formula	space group	case	theory	remark	mean atomic volume [Å³ per atom]	experiment
trigonal BaCd2P2	No. 164	biaxially strained by -0.8% in the (0001) plane	PBE	-	26	-
rhombohedral Sc2In2AlN5	No. 160	-	PET-OMAD-S+D3(BJ) (machine-learned potential)	-	11	-
MgZn4S4Se	R3m	-1.2% biaxial strain in the (0001) plane	PBEsol	-	20	-
rhombohedral Al2NP	No. 160	-	MACE-MPA-0 (machine-learned potential)	-	15	-
orthorhombic NbOsO4	No. 65	-	r2SCAN	-	11	-
trigonal hafnium(IV) oxide	No. 164	-	rev-vdW-DF2	-	14	HfO2 (P21/c): volume 11.53 Å³/atom (diffraction)
WZ aluminium arsenide	-	-	PBE	-	24	AlAs (F-43m): volume 22.67 Å³/atom (diffraction)
tetragonal Cd3SeTe2	No. 119	uniaxial strain ε = -1.2% along [100]	PBEsol	-	32	-
ZnPtO3	Cmcm	at 4 GPa	r2SCAN	-	10	-
orthorhombic Nb2V2CN3	No. 44	uniaxial strain ε = +3% along [001]	PBEsol	-	10	-
LiYS2	R-3m	-	PET-MAD-S 1.6 (machine-learned potential)	-	20	-
hexagonal MgGa2SiO6	No. 187	at p = 4.5 GPa	PBEsol	-	10	-
Cu2SSe	P3m1	-2.25% biaxial strain in the (0001) plane	SevenNet-0 (machine-learned potential)	-	18	-
tetragonal aluminum orthotantalate	No. 115	at p = 4.5 GPa	PBEsol	-	10	AlTaO4 (C2/m) at ambient pressure: volume 11.73 Å³/atom (diffraction)
rhombohedral MgZnO2	No. 160	biaxially strained by +0.8% in the (0001) plane	rigid-ion Morse (force field)	-	12	-
trigonal TiCrO2	No. 164	-	PBE	doubtful	10	-
GaBAs2	R3m	-	PBEsol	-	18	-
Mg3ZnO4	Cmmm	-	PBEsol	-	9	-
FeB-type TiSi	Pnma	+1.2% biaxial strain in the (100) plane	PBE	-	15	-
orthorhombic Fe4Co3Ni	No. 65	uniaxial strain ε = -0.75% along [010]	MEAM (force field)	-	12	-
HfTiO4	I-4m2	-	RPBE	-	13	-
cubic LiGa3	No. 221	-	r2SCAN+D3(BJ)-ATM	-	16	-
Mg4GeSiO8	P3m1	-1.5% biaxial strain in the (0001) plane	rigid-ion Morse (force field)	-	11	-
Ca2SnTiO6	Pmm2	-	PBE	-	13	-